DFT results

- La8GeTe4S3 (R-3m), neutral S vacancy, 32-atom cell, from the pure elements: DFT (r2SCAN) formation energy 5.54 eV
- MgGa5 (R32): WC (remark: doubtful) electronic density of states near the Fermi level (within about 0.4 eV) 0.348 states/eV per atom
- Ca6Zn5Ga(010) surface (Cmmm), 15.3 Å thick film: r²SCAN+SOC calculated band gap 0.00 eV
- Zr5C3N2 (C2/m), Mo substituting for Zr (site 3 of 3), 1 in 15: DFT (r2SCAN) electronic density of states near the Fermi level (within about 0.4 eV) 0.243 states/eV per atom
- chalcopyrite AgInS2 (I-42d), substitutional Zr on the In site, 1 out of 8: hybrid DFT (HSE06) (remark: doubtful: the moment doesn't fit the electron count, so bands are partly filled on this k-mesh) calculated largest eigenvalue gap in the neighborhood of the Fermi level 1.653 eV, calculated energy gap between occupied and unoccupied states 0.000 eV, total magnetization of the cell 0.750 μB, highest spin magnetic moment among all atomic sites 0.369 μB [measured: undoped AgInS2 (chalcopyrite, I-42d): band gap 1.9 eV (direct, at unspecified low temperature, electroreflectance)]
- InGaSe2 (P-6m2), substitutional Br on the Se site (site 2 of 4), 1 out of 24: optB88-vdW (remark: doubtful: it includes the strain energy of another functional's geometry) substitutional energy 0.36 eV
- Ti3Rh4Au (R-3m), (10-10) surface, 6.3 Å film: HISS electronic density of states near the Fermi level (within about 0.2 eV) 0.429 states/eV per atom
- Fe4Co3Ni9 (P-4m2): mBEEF electronic density of states near the Fermi level (within about 0.4 eV) 0.571 states/eV per atom, spin polarization around the Fermi energy -49.71 %, highest spin magnetic moment among all atomic sites 3.169 μB
- IrPd3In4 (P4/mmm), neutral antisite Pd on the In sublattice (next to 6 In, 4 Ir and 4 Pd), calculated in a cell of 32 atoms: DFT (r2SCAN) mean outward NN displacement Δr around the defect -0.009 Å, maximum host-atom displacement Δr_max 0.100 Å
- Pt2NiCu9 (P-3m1): r²SCAN+rVV10 electronic density of states near the Fermi level (within about 0.4 eV) 0.547 states/eV per atom
- Fe2Al3Si (Fd-3m), substitutional Ge on the Al site, 1 out of 12: OFR2 substitutional energy 0.92 eV
- Heusler MnCo2Si (Fm-3m), Pd substituting for Si, 1 in 8: DFT (r2SCAN) lattice parameter a 5.621 Å, ⟨d⟩ from the doped site to its 8 NNs 2.492 Å, atomic volume change ΔΩ/Ω0 1.933 %
- In8Te3Se3S2, atomically thin sheet: r²SCAN+D3(BJ) (remark: doubtful: it includes the strain energy of another functional's geometry) mixing energy relative to isostructural In4Se3S and In4Te3S sheets -0.117 meV/atom
- MgZn3O4 (I4/mmm), neutral Zn vacancy (site 1 of 2), calculated in a cell of 40 atoms: DFT (LDA) calculated largest eigenvalue gap in the neighborhood of the Fermi level 1.738 eV, calculated energy gap between occupied and unoccupied states 0.000 eV [measured: MgZn3O4 (alloy, P63mc): band gap 3.83 eV (film, optical absorption)]
- Ti4C3O (Cmmm), neutral C vacancy (site 1 of 2), 32-atom supercell, referenced to the pure elements: hybrid DFT (HSE06) (remark: doubtful: it includes the strain energy of another functional's geometry) formation energy 2.26 eV
- Sn5Ge6Si5 (P1), neutral Ge vacancy (site 2 of 6), calculated in a cell of 32 atoms: DFT (r2SCAN) (remark: doubtful: a label or description may not fit the structure that was computed) mean outward NN displacement Δr around the defect -0.531 Å
- Sc2Sb (P4/nmm), (101) surface, 3.7 Å film: DFT (r2SCAN) electronic density of states near the Fermi level (within about 0.2 eV) 1.738 states/eV per atom
- Sc2Ir3Ga(10-10) surface (P-3m1), 3.8 Å thick film: hybrid DFT (HSE06) (remark: doubtful: it includes the strain energy of another functional's geometry) surface energy σ 2.29 J/m^2
- Na2AgCl3 (Immm): HSEsol calculated direct gap Eg,dir 4.356 eV
- VMnCoSi (F-43m), (110) surface, 7.9 Å film: PET-OMat-S (machine-learned potential) surface energy σ 2.17 J/m^2
- CaB2GeO6 (R-3), In substituting for Ge, 1 in 4: r²SCAN+rVV10 substitutional energy 2.60 eV
- RuRh2 (P-3m1), (11-20) surface, 4.0 Å film: BLYP electronic density of states near the Fermi level (within about 0.2 eV) 1.645 states/eV per atom
- HfTiS4 (P21/m), neutral S vacancy (next to 2 Hf and 1 Ti), 36-atom cell: r²SCAN+D3(BJ) mean outward NN displacement Δr around the defect 0.321 Å, maximum host-atom displacement Δr_max 0.361 Å
- Ge4STe3 (Cm): hybrid DFT (HSE06) calculated largest eigenvalue gap in the neighborhood of the Fermi level 0.507 eV, calculated energy gap between occupied and unoccupied states 0.507 eV